formula; space group; case; functional; remark; result; measured
CdCu₂O₄Zn; Imm2, orthorhombic; -; r²SCAN+rVV10; -; atomic volume 12.5 Å^3/atom; -
C₆H₄S₄; P2₁/c, monoclinic; at 6 GPa; r²SCAN+D3(BJ); -; average electron effective mass 0.93 m_0; -
AlPbPd₂; P2₁/c, monoclinic; -; DFT-PBEsol; -; θ_D from elastic constants 247.1 K; -
LiZrPdIn; P4/nmm; -; hybrid DFT (HSE06); -; density of states N(E) averaged over approximately E_F ± 0.2 eV 0.215 states/eV per atom; -
Mn3Fe3Co2Pd2; P4mm; -; BEEF-vdW; -; "density of states N(E) averaged over approximately E_F ± 0.2 eV 0.857 states/eV per atom; near-E_F spin polarization -20.59 %; largest atomic spin magnetic moment 3.611 μ_B"; -
AsS; Cmc21; at 4.5 GPa; PET-OMat-S (machine-learned potential); doubtful: it includes the strain energy of another functional's geometry; enthalpy relative to the C2/c phase 146.6 meV/atom; -
H₄I₃NSn; R3, rhombohedral; -; PBEsol+D3(BJ); -; heat of formation -0.86 eV atom⁻¹; -
IrS₂; P4₂/mnm, tetragonal; -; TM; -; atomic volume 17.4 Å^3/atom; IrS2 (Pnma): volume 16.54 Å³/atom (diffraction)
B₂Ti₂W; P4/mbm, tetragonal; -; vdW-DF2; -; atomic volume 12.1 Å^3/atom; -
rhombohedral AlLaO₃; R-3c, rhombohedral; -; hybrid DFT (HSE06); -; average electron effective mass 0.61 m_0; -
Bi₃In₃SeTe₅; Cm, monoclinic; -; hybrid DFT (HSE06); -; calculated min. direct gap 0.556 eV; -
CdCu₄Zr; F-43m, cubic; -; DFT-PBEsol; -; lowest zone-center optical phonon frequency (negative if imaginary) 113.4 cm-1; -
AsCo₂O₆; P-31m, trigonal; -; hybrid DFT (HSE06); -; largest atomic spin magnetic moment 0.191 μ_B; -
O₂Si; I4₁/amd, tetragonal; -; PET-OMAD-S+D3(BJ) (machine-learned potential); -; atomic volume 8.5 Å^3/atom; O2Si (P3121): volume 12.62 Å³/atom (diffraction)
Cs2TcF6; P-3m1; -; DFT (LDA); -; atomic volume 16.7 Å^3/atom; volume 18.66 Å³/atom (200 K, diffraction)
BaSrLaTaO6; Cm; -; rMS-RPBEl; -; "threshold energy for strong absorption (10 per micrometer) 4.718 eV; reflectance (589 nm) 13.69 %; refractive index at a wavelength of 589 nm 2.175; extinction coefficient k at 589 nm 0.000; refractive index at a wavelength of 193 nm 2.366; extinction coefficient k at 193 nm 1.274"; -